DFT results

formula; symmetry; system; functional; remark; result; observed
Pd3PtNi4Sn8; I4mm; -; PET-OMat-S (machine-learned potential); -; heat of formation -0.24 eV per atom; -
Ca₂MgZn₃; R-3m; neutral Ca antisite on the Mg site (CaMg), 24-atom supercell; HSEsol; -; DOS near E_F (about ±0.4 eV) 0.485 states/eV per atom; -
Zr₂Ag₃; P4/nmm; (100) slab, 3.5 Å slab; DFT-PBEsol; -; DOS near E_F (about ±0.2 eV) 0.981 states/eV per atom; -
Pd₈CuIn₂; C2/m; -; SevenNet-l3i5 (machine-learned potential); -; heat of formation -0.31 eV per atom; -
NiZn₁₃; C2/m; (100) slab, 10.4 Å slab; HISS; -; calculated band gap E_g 0.00 eV; -
CsNa₂F₃; Immm; (010) slab, 4.6 Å slab; r²SCAN+SOC; -; surface energy σ 0.32 J/m2; -
Ta3W5; P4/mmm; (110) surface, 6.8 Å film; DFT-HSE06; -; electron work function 4.90 eV; -
Co₅Ga₄Al; P4/mmm; -; PET-OMat-S (machine-learned potential); -; bulk modulus K 172 GPa; -
Pd₇Ag₅; Pmm2; Li substitutional on Pd (LiPd) (site 1 of 5), sublattice concentration 1/21; DFT-HSE06; -; DOS near E_F (about ±0.4 eV) 0.425 states/eV per atom; -
SrRu2GeP; I4mm; -; optB88-vdW; -; DOS near E_F (about ±0.4 eV) 0.456 states/eV per atom; -
CaMg₄La₅; P4/mmm; -; DFT-r2SCAN; -; "cell parameter a 4.008 Å; length of lattice vector c 20.77 Å; ρ_calc 4.141 g/cc; ⟨d_NN⟩ 3.470 Å; minimum atomic pair distance r_min 3.403 Å"; -
NpI3; Cmcm; -; rVV10; -; largest local spin magnetic moment μ_spin 3.847 μ_B; -
Tl₂PdHgCl₆; C2/m; Pb substitutional on Tl (PbTl), sublattice concentration 1/6; v2-sregTM; -; "calculated largest gap near E_F 0.936 eV; calculated energy of the lowest unoccupied state relative to the highest occupied state 0.127 eV"; -
Ti₄ZnN₂; Cmcm; neutral Ti vacancy (VTi) (3-fold site), supercell size: 42 atoms, reference: pure elements; SCAN+rVV10; doubtful: it includes the strain energy of another functional's geometry; E_form 3.41 eV; -
Li₂Pb₂S₃; C2/m; -; PET-MAD-S 1.6 (machine-learned potential); -; bulk modulus K 28 GPa; -
L12 Fe₃Ga; -; -; EV93; -; "DOS near E_F (about ±0.4 eV) 0.549 states/eV per atom; spin polarisation of the electronic states near the Fermi level -29.82 %; largest local spin magnetic moment μ_spin 2.388 μ_B"; Fe3Ga (Fm-3m): ordered moment 1.5 μB (for Fe, 298 K, site A)
γ-Nb₄N₃; -; Co substitutional on Nb (CoNb) (5-fold site), sublattice concentration 1/20; r²SCAN+rVV10; -; "DOS near E_F (about ±0.4 eV) 0.383 states/eV per atom; spin polarisation of the electronic states near the Fermi level -0.04 %; net magnetic moment of the simulation cell (spin only) 2.2 μ_B; largest local spin magnetic moment μ_spin 2.012 μ_B"; -
W₂S₃Se; P2₁/m; sheet, 1-layer; PET-MAD-S 1.6+D3(BJ) (machine-learned potential); -; cleaving energy 0.46 J/m2; -
Zr3MnAl3Si2; P-62m; (10-10) surface, 22.7 Å film; DFT-HSE06; -; electron work function 3.60 eV; -
Li2RuBr6; P-31m; -; SCAN+rVV10; -; calculated band gap E_g 0.00 eV; -
OsAl; Pm-3m; -; SevenNet-l3i5 (machine-learned potential); -; heat of formation -0.42 eV per atom; formation enthalpy -77 kJ/mol, or -0.399 eV/atom (powder, direct synthesis calorimetry)
CsCl₂; C2/m; -; PET-OMat-S (machine-learned potential); -; heat of formation -1.56 eV per atom; -
hexagonal gadolinium indate; -; N substitutional on O (NO) (site 4 of 4), sublattice concentration 1/18; DFT-r2SCAN; -; ΔE_sub 5.39 eV; -
TaWSi₄; C2/m; neutral B in an interstitial position (Bᵢ), supercell size: 36 atoms, reference: pure elements; DFT-r2SCAN; -; E_form 0.68 eV; -
Y₃GeTe₂; C2/m; P substitutional on Te (PTe) (site 1 of 3), sublattice concentration 1/12; PET-OMat-S (machine-learned potential); -; ΔE_sub -0.56 eV; -
Cu; R-3m; (10-11) surface, 10.8 Å film; PET-OMat-S (machine-learned potential); -; surface energy σ 1.48 J/m2; Cu (Fm-3m): mean surface energy 1.65 J/m²
CaFeO₂Cl; C2/m; neutral Ca antisite on the Fe site (CaFe), 30-atom supercell; DFT-PBEsol; not the ground state; calculated energy of the lowest unoccupied state relative to the highest occupied state 0.000 eV; -
roterbärite (CuPdBiSe₃); -; (010) slab, 11.9 Å slab; DFT-r2SCAN; -; valence band maximum below the vacuum level 5.25 eV; -
Ba2Ti6O13; C2/m; Y substituting for Ti (site 3 of 3), 1 in 12; vdW-DF-cx; -; DOS near E_F (about ±0.4 eV) 0.297 states/eV per atom; -
Nb₃Rh; Pm-3n; W substitutional on Nb (WNb), 4.17% W-doped; optB88-vdW; -; DOS near E_F (about ±0.4 eV) 0.965 states/eV per atom; -
BaCuSnSb; P2₁/m; neutral native Cu interstitial (Cuᵢ), supercell size: 32 atoms, reference: pure elements; DFT-PBEsol; -; E_form 0.90 eV; -
germanium disulfide; P4₂/nmc; Pt substitutional on Ge (PtGe), sublattice concentration 1/8; DFT (LDA); doubtful; imaginary refractive index (193 nm) 1.939; -